First-principles data

compound	symmetry	case	method	remark	result	expt.
Ba2Cu2BiS5	C2/m	-	optB88-vdW	-	DOS near E_F (about ±0.2 eV) 0.493 states/eV per atom	-
HfZrS3Se	C2/m	sheet, 5 layers	LDA	-	calculated lowest direct bandgap 0.620 eV	-
Ti2WAl	P4/mmm	(110) surface, 11.4 Å film	r2SCAN+rVV10	-	work function Φ 4.67 eV	-
UCoSn	P-62m	-	LDA	-	magnetic moment 0.62 μB per atom	saturation moment per atom 0.4033 μB
K2FeGeTe4	I-42m	-	HSE	-	calculated largest gap near E_F 0.378 eV; calculated HOMO-LUMO energy gap ΔE_HL 0.378 eV; maximum local spin moment 3.574 μB	-
Li3NbO4	I-43m	Zn_Li center, 1 in 12	AM05	-	total spin magnetic moment of the cell 1 μB; maximum local spin moment 0.549 μB	-
CuBiSeTe	R-3m	two-dimensional structure, 2 layers	LDA (VWN)	-	calculated lowest direct bandgap 0.250 eV	-
RhGa3	P42/mnm	(100) surface, 16.2 Å film	r²SCAN	-	calculated band gap E_g 0.00 eV	-
hexagonal TiB2	-	-	TPSS	-	DOS near E_F (about ±0.4 eV) 0.142 states/eV per atom	-
TlAt	Fm-3m	(001) surface, 14.0 Å film	r2SCAN+rVV10+SOC	-	ionization energy 4.79 eV	-
Zr2VCo3	R-3m	-	r²SCAN	-	bulk modulus B_0 187 GPa	-
CuSeO4	C2/c	He_i⁰ center, 36-atom cell	LDA	-	calculated HOMO-LUMO energy gap ΔE_HL 0.367 eV	-
Hf5Se4	I4/m	(1 1 0) surface, 14.6 Å film	r²SCAN	-	average nearest-neighbor distance ⟨d_NN⟩ 2.740 Å; slab thickness d between the centres of the outermost atoms 12.12 Å; shortest nearest-neighbor distance 2.694 Å	-
InSeF	C2/m	sheet, 2 layers	HSE06+D3	-	average nearest-neighbor distance ⟨d_NN⟩ 2.277 Å; thickness excluding van der Waals radii 9.359 Å; average layer-to-layer distance 5.881 Å	-
W7Ag	Cmmm	(0 1 0) surface, 4.4 Å film	r2SCAN+rVV10+SOC	doubtful: it includes the strain energy of another functional's geometry	surface energy per unit area 3.22 J/m²	-
Ba2Pt5Si	I4mm	Pb substituting for Si, 1 in 4	r2SCAN+rVV10	-	energy of substitution 1.95 eV	-
CoPt4Ni4	I4/mmm	(1 0 0) surface, 15.8 Å film	r2SCAN+rVV10	-	work function Φ 4.84 eV	-
V5GaGe2	I4/mcm	-	PET-MAD-S 1.6 (machine-learned potential)	-	G_H 97.06 GPa; modulus of elasticity (Hill average) 243.9 GPa; C11 341.7 GPa; C12 100.5 GPa; C13 84.16 GPa; C33 289.7 GPa	-
SrCaSiO4	P21/m	Al_Si center, 1 in 4	revTPSS	-	total spin magnetic moment of the cell 1 μB; maximum local spin moment 0.545 μB	-
IrSn4	-	(100) film, about 13 Å thick, with Ge for the outermost Sn	MVS	-	DOS near E_F (about ±0.2 eV) 0.365 states/eV per atom	-
L10 AuCu	P4/mmm	Ag substituting for Au, 1 in 16	r²SCAN	-	length of lattice vector a 2.869 Å; cell parameter along the c axis 3.525 Å; avg. dopant–NN distance (12 neighbors) 2.751 Å; volume change per atom -0.056 %	-
TaPd6Cu5	Cmmm	(010) surface, 17.6 Å film	optB88-vdW	-	DOS near E_F (about ±0.2 eV) 0.321 states/eV per atom	-
CoNi3B4	Cm	-	optPBE-vdW	-	DOS near E_F (about ±0.4 eV) 0.406 states/eV per atom; formation energy referenced to the Cmcm phases of CoB and NiB -2.242 meV atom⁻¹	-
Ga2Se5	C2/m	-	PET-OMAD-S+D3(BJ) (machine-learned potential)	-	bulk modulus B_0 33 GPa	-